{"compound": "SeO2", "space_group": "P42/mbc", "measured": "formation enthalpy -56.36 kcal/mol (291 K)", "method": "r2SCAN+D4", "formation energy [eV per atom]": -0.7}
{"compound": "stibiocolumbite (NbSbO4)", "system": "r2SCAN-D4 optimized structure", "measured": "refractive index 2.419 (stibiocolumbite, at 589 nm, middle principal value, natural mineral, may contain Ta)", "method": "DFT-r2SCAN", "remark": "of the electrons alone, at long wavelengths", "n": 2.39, "optical birefringence": 0.0479}
{"compound": "Heusler Rh2MnGe", "method": "revPBE+D3", "formation energy [eV per atom]": -0.5}
{"compound": "Gd(NO3)(OH)2", "space_group": "#4", "method": "DFT-r2SCAN", "E_coh [eV per atom]": 4.68}
{"compound": "cubic CsSnCl3", "space_group": "#221", "system": "cell and ions relaxed in r2SCAN+rVV10", "measured": "optical gap 2.83 eV (at room temperature, by diffuse reflectance, on a powder)", "method": "PBE0", "theoretical direct band gap [eV]": 1.62}
{"compound": "Ni", "space_group": "Fm-3m", "measured": "volume 10.94 Å³/atom (diffraction)", "method": "DFT-r2SCAN", "volume [Å³/atom]": 11}
{"compound": "β-Bi2Mo2O9", "method": "r2SCAN, harmonic", "highest Γ phonon frequency (with NAC) [cm⁻¹]": 925}
{"compound": "orthorhombic CoP", "method": "PBEsol, Reuss's bound at 300 K, on the crystal relaxed again in that", "bulk modulus B [GPa]": 209}